Simulation summary

DFT (PBE) run on Cu3Ag3Sn2 (Pm) finished: density of states N(E) averaged over approximately EF ± 0.2 eV = 0.370 states/eV per atom
DFT (PBE) run on ordered Zr0.5Ti0.5N (R-3m) finished: density of states N(E) averaged over approximately EF ± 0.2 eV = 0.406 states/eV per atom, Fermi velocity averaged over the Fermi surface = 6.692 10⁵ m/s
DFT-LDA run on cubic barium ruthenium trioxide, under an applied pressure of 4 GPa finished: density of states N(E) averaged over approximately EF ± 0.2 eV = 0.800 states/eV per atom, spin polarization near EF = 3.38 %, largest atomic spin magnetic moment = 0.604 μB
DFT-LDA run on NiCu3 (R-3m), +1% biaxial strain in the (0001) plane finished: density of states N(E) averaged over approximately EF ± 0.2 eV = 0.541 states/eV per atom, Fermi velocity averaged over the Fermi surface = 5.250 10⁵ m/s, ΔE vs. the undeformed cell = 2.711 meV per atom, mean in-plane stress σ∥ (positive = tensile) = 3.766 GPa
AM05 run on RhCuAl2 (Fm-3m), strained +1.12% in shear between [001] and [110] finished: density of states N(E) averaged over approximately EF ± 0.2 eV = 0.351 states/eV per atom, Fermi velocity averaged over the Fermi surface = 8.476 10⁵ m/s, ΔE vs. the undeformed cell = 0.509 meV per atom, tangential stress = 1.175 GPa
DFT (PBEsol) run on CuAuO2 (R-3m), under an applied pressure of 2 GPa (remark: doubtful: the run may have ended in a false, metastable or unconverged electronic or spin state) finished: density of states N(E) averaged over approximately EF ± 0.2 eV = 0.856 states/eV per atom, Fermi velocity averaged over the Fermi surface = 2.825 10⁵ m/s, largest atomic spin magnetic moment = 0.000 μB
DFT (PBE) run on MoGeNi (I4mm), on the lattice of MoGeSi finished: density of states N(E) averaged over approximately EF ± 0.2 eV = 1.114 states/eV per atom, Fermi velocity averaged over the Fermi surface = 2.792 10⁵ m/s
DFT (PBEsol) run on Pd2Ni2SiGe3 (Pm), (001)-plane biaxial strain: -2% finished: density of states N(E) averaged over approximately EF ± 0.2 eV = 0.300 states/eV per atom, ΔE vs. the undeformed cell = 8.131 meV per atom, mean in-plane stress σ∥ (positive = tensile) = -4.483 GPa
DFT (PBEsol) run on V2O2Te (I41md), under an applied pressure of 5 GPa finished: density of states N(E) averaged over approximately EF ± 0.2 eV = 0.779 states/eV per atom, spin polarization near EF = 0.89 %, largest atomic spin magnetic moment = 0.288 μB
DFT (r2SCAN) run on HfMoN2 (P-3m1), (10-10)-plane biaxial strain: +0.8% (remark: doubtful: the k-mesh, or the interpolation on it, may be too coarse) finished: density of states N(E) averaged over approximately EF ± 0.2 eV = 0.268 states/eV per atom, Fermi velocity averaged over the Fermi surface = 3.563 10⁵ m/s
vdW-DF-cx run on Zr2CN (C2/m) finished: density of states N(E) averaged over approximately EF ± 0.2 eV = 0.263 states/eV per atom
DFT-LDA run on NbMoS3Se (P3m1), under an applied pressure of 1.5 GPa finished: density of states N(E) averaged over approximately EF ± 0.2 eV = 0.443 states/eV per atom
DFT (PBEsol) run on hcp Zn (P63/mmc), +2% uniaxial strain along [0001], other dimensions held finished: density of states N(E) averaged over approximately EF ± 0.2 eV = 0.188 states/eV per atom, longitudinal stress in uniaxial tension (+) or compression (−) = 2.983 GPa
DFT (PBEsol) run on Re3Co3Pt2 (P-6m2), strained +0.75% in shear between [11-20] and [0001] finished: density of states N(E) averaged over approximately EF ± 0.2 eV = 0.972 states/eV per atom, spin polarization near EF = -22.75 %, largest atomic spin magnetic moment = 0.845 μB, ΔE vs. the undeformed cell = 0.299 meV per atom, tangential stress = 0.958 GPa
DFT (PBE) run on BaWGe (P4/nmm) finished: density of states N(E) averaged over approximately EF ± 0.2 eV = 0.436 states/eV per atom
DFT (r2SCAN) run on cubic perovskite ScRh3B (remark: doubtful: the average over energy may be far from the value at the Fermi level itself, and can even change the other way) finished: density of states N(E) averaged over approximately EF ± 0.2 eV = 0.621 states/eV per atom
revPBE run on Mo2Al (Fm-3m) finished: density of states N(E) averaged over approximately EF ± 0.2 eV = 1.289 states/eV per atom, Fermi velocity averaged over the Fermi surface = 3.285 10⁵ m/s
DFT (PBEsol) run on B2 CoFe (Pm-3m) finished: density of states N(E) averaged over approximately EF ± 0.2 eV = 0.680 states/eV per atom, Fermi velocity averaged over the Fermi surface = 3.997 10⁵ m/s, spin polarization near EF = -54.40 %, largest atomic spin magnetic moment = 2.762 μB; vs experimental value: ordered moment = 2.9 μB (for Fe, ordered alloy, neutron diffraction and magnetometer)
DFT (PBE) run on Zr2Mo3C3Sn2 (P3m1) finished: density of states N(E) averaged over approximately EF ± 0.2 eV = 0.682 states/eV per atom
PBE+SOC run on GePb4 (R-3m) finished: density of states N(E) averaged over approximately EF ± 0.2 eV = 0.195 states/eV per atom
DFT (PBEsol) run on La2TiFeO6 (P4/mmm) finished: density of states N(E) averaged over approximately EF ± 0.2 eV = 0.395 states/eV per atom, spin polarization near EF = -59.54 %
DFT (r2SCAN) run on CrMnSeTe (P3m1) (remark: doubtful: the run may have ended in a false, metastable or unconverged electronic or spin state) finished: density of states N(E) averaged over approximately EF ± 0.2 eV = 0.996 states/eV per atom, Fermi velocity averaged over the Fermi surface = 2.108 10⁵ m/s
DFT (PBEsol) run on L10 FePt (P4/mmm), +1.5% biaxial strain in the (001) plane, other dimensions held finished: density of states N(E) averaged over approximately EF ± 0.2 eV = 0.683 states/eV per atom, Fermi velocity averaged over the Fermi surface = 4.922 10⁵ m/s, spin polarization near EF = -40.63 %, largest atomic spin magnetic moment = 2.917 μB, ΔE vs. the undeformed cell = 9.367 meV per atom, mean in-plane stress σ∥ (positive = tensile) = 7.187 GPa; vs experimental value: FePt (P4/mmm): ordered moment = 2.8 μB (for Fe, by neutron diffraction, on a bulk sample)
LAK run on Nb3Rh (Pm-3n) finished: density of states N(E) averaged over approximately EF ± 0.2 eV = 0.557 states/eV per atom
DFT (r2SCAN) run on WPI (P-6m2) finished: density of states N(E) averaged over approximately EF ± 0.2 eV = 0.567 states/eV per atom
DFT (PBEsol) run on NbCrCN (P3m1), (11-20)-plane biaxial strain: +2% finished: density of states N(E) averaged over approximately EF ± 0.2 eV = 0.201 states/eV per atom, ΔE vs. the undeformed cell = 16.14 meV per atom, mean in-plane stress σ∥ (positive = tensile) = 13.56 GPa
rev-vdW-DF2 run on IrPt3Ge2Si2 (Pm), +3% biaxial strain in the (001) plane, other dimensions held finished: density of states N(E) averaged over approximately EF ± 0.2 eV = 0.321 states/eV per atom, ΔE vs. the undeformed cell = 32.63 meV per atom, mean in-plane stress σ∥ (positive = tensile) = 9.959 GPa
DFT (PBEsol) run on Ti2HfCN2 (Imm2), uniaxially strained by +1% along [100], zero transverse strain finished: density of states N(E) averaged over approximately EF ± 0.2 eV = 0.364 states/eV per atom, ΔE vs. the undeformed cell = 1.574 meV per atom, longitudinal stress in uniaxial tension (+) or compression (−) = 5.007 GPa
r2SCAN+rVV10 run on NbWTe4 (P-6m2), +1% uniaxial strain along [1-100] finished: density of states N(E) averaged over approximately EF ± 0.2 eV = 0.521 states/eV per atom
DFT (r2SCAN) run on fluorite-type platinum dialuminide finished: density of states N(E) averaged over approximately EF ± 0.2 eV = 0.378 states/eV per atom, Fermi velocity averaged over the Fermi surface = 10.36 10⁵ m/s
DFT (r2SCAN) run on Al3AsS3 (R3m) (remark: doubtful) finished: density of states N(E) averaged over approximately EF ± 0.2 eV = 0.467 states/eV per atom
DFT (PBEsol) run on ZnMnSSe (R3m) (remark: not the ground state) finished: density of states N(E) averaged over approximately EF ± 0.2 eV = 0.335 states/eV per atom, Fermi velocity averaged over the Fermi surface = 3.187 10⁵ m/s, spin polarization near EF = 11.69 %, largest atomic spin magnetic moment = 4.102 μB